Calculated properties

Within HSE06, AuAl in P2<sub>1</sub>/m (+1% strain applied along the [001] axis) is found to have a volume of 17.1 Å³/atom.

Within PBEsol, LiSmS<sub>2</sub> in R-3m is found to have a volume of 20.4 Å³/atom.

AuCuO in Cmcm was studied in PBEsol, where its volume equals 15.0 Å³/atom.

SrO<sub>2</sub> in I4/mmm was studied in PBEsol, where its volume equals 13.6 Å³/atom. Measurements on SrO2 (I4/mmm) find a volume of 13.76 Å³/atom (diffraction).

ordered Cs<sub>0.5</sub>Rb<sub>1.5</sub>PF<sub>5</sub> in Pmm2 was studied in r2SCAN, where its volume equals 19.5 Å³/atom.

Within LDA, monoclinic KAuCl₄ in P2₁/c is found to have a volume of 24.9 Å³/atom. As measured, it has a volume of 27.61 Å³/atom (diffraction).

RbUO3Cl in P21/m (+1% uniaxial strain along [100]) was studied in PBEsol, where its volume equals 20.9 Å³/atom. When unstrained RbUO3Cl (P21/m) is measured, the volume is 20.88 Å³/atom (296 K, diffraction).

Ge<sub>4</sub>Si<sub>3</sub>C in R3m was studied in PET-OMat-S (machine-learned potential), where its volume equals 19.5 Å³/atom.

Within PBEsol, Ba3MoN3 in Cmcm is found to have a volume of 21.7 Å³/atom.

FeSi2 in Fm-3m (+1% biaxial strain in the (111) plane) was studied in vdW-DF-cx, where its volume equals 13.1 Å³/atom. In the lab, unstrained FeSi2 (P4/mmm) shows a volume of 12.47 Å³/atom (diffraction).

PbTaNO2 in P4mm was studied in SCAN, where its volume equals 13.8 Å³/atom.

Ti<sub>3</sub>Te<sub>4</sub> in C2/m (under an applied pressure of 4.5 GPa) was studied in r2SCAN, where its volume equals 22.8 Å³/atom.

Within PBEsol, HfSn<sub>2</sub>SiO<sub>8</sub> in Pmmn is found to have a volume of 11.1 Å³/atom.

Te<sub>2</sub>Se in P6<sub>3</sub>mc (+1.5% strain applied along the [0001] axis) was studied in MACE-MPA-0+D3(BJ) (machine-learned potential) (remark: doubtful: it relaxed to a cell whose proportions differ from the given one's by over 8%), where its volume equals 28.8 Å³/atom.

MgAl<sub>2</sub>Se<sub>4</sub> in P-42m (P-42m ordered phase) was studied in HSE06, where its volume equals 25.3 Å³/atom.

Nb<sub>2</sub>Ni<sub>2</sub>Zn<sub>3</sub> in C2/m (+2% strain applied along the [010] axis) was studied in SevenNet-l3i5 (machine-learned potential), where its volume equals 14.4 Å³/atom.

C<sub>7</sub>H<sub>5</sub>Sb in Pc was studied in rVV10 (remark: doubtful: the cell isn't fully relaxed), where its volume equals 12.9 Å³/atom.

ordered CdW<sub>0.5</sub>Mo<sub>0.5</sub>N<sub>2</sub> in P-6m2 was studied in r2SCAN, where its volume equals 11.4 Å³/atom.

Within rVV10, ErSeI in Pmmn (remark: not the ground state) is found to have a volume of 34.6 Å³/atom.

Within r2SCAN+SOC, Al<sub>3</sub>Mo<sub>2</sub>Cu in P4/mmm is found to have a volume of 14.8 Å³/atom.

Within LDA, rock-salt InP in Fm-3m is found to have a volume of 19.8 Å³/atom. In experiments on InP (F-43m), the volume is 25.27 Å³/atom (diffraction).

C<sub>22</sub>H<sub>12</sub>S<sub>4</sub> in P-1 was studied in vdW-DF2, where its volume equals 11.5 Å³/atom. When it is measured, the volume is 10.92 Å³/atom (93 K, diffraction).

Within PBEsol, Ag<sub>7</sub>Cu<sub>3</sub> in C2/m (under an applied pressure of 4 GPa) is found to have a volume of 14.7 Å³/atom.

V<sub>5</sub>W<sub>2</sub>Cr in I4/mmm (under an applied pressure of 3 GPa) was studied in r2SCAN, where its volume equals 13.5 Å³/atom.